Computed values

Experimentally, unstrained FeSi (cubic FeSi (B20), P213) has a smallest direct gap of 0.07 eV (single crystal, 7 K, spectroscopic ellipsometry).
Q: What does DFT (LDA) give for naquite (FeSi) (-1.5% equibiaxial strain in (110)) (remark: doubtful: the gap is so narrow that the bands may be crossed or inverted)?
A: The calculated Eg^dir is 0.131 eV.

Task: estimate the DFT-r2SCAN result for tetragonal CuNi4Pt3 [I4/mmm, tetragonal] (at a pressure of 15 GPa).
Answer: mean density of states in a window of roughly ±0.2 eV centred on EF 1.085 states/eV per atom, spin polarisation of the electronic states near the Fermi level -69.26 % and largest local magnetic moment (spin contribution) 0.803 μB

Q: What does DFT-PBEsol give for FeIr3Pd3 [Cm] (remark: not the ground state)?
A: The magnetic moment is 0.48 μB per atom.

Task: estimate the DFT-PBEsol result for Ca4Bi2O [I4/mmm] (+1% uniaxial strain along [100]).
Answer: conduction-band effective mass 0.20 m_0

Measurements on CuGaS2 (I-42d) find a hole mass of 0.69 m_e (single crystal, Hall-effect analysis).
Task: estimate the DFT (LDA) result for chalcopyrite CuGaS2 [I-42d, tetragonal].
Answer: hole effective mass (harmonic mean over directions) 0.318 m_0

When unstrained SeSn (Pnma) is measured, the hole mass is 0.35 m_e (photoemission).
Q: What does vdW-DF-C09 give for orthorhombic SeSn [Pnma, orthorhombic] (under uniaxial strain of -1.5% in the [001] direction)?
A: The hole effective mass (harmonic mean over directions) is 0.303 m_0.

Q: What does DFT-r2SCAN give for Ga5Al3As8 [R3m] (-0.5% uniaxial strain along [11-20])?
A: The calculated band gap is 1.21 eV.

Q: What does MACE-MPA-0 (machine-learned potential) give for tetragonal Al2La4O [I4/mmm, tetragonal] (remark: without LO-TO splitting)?
A: The highest optical phonon frequency at Γ is 290 cm⁻¹.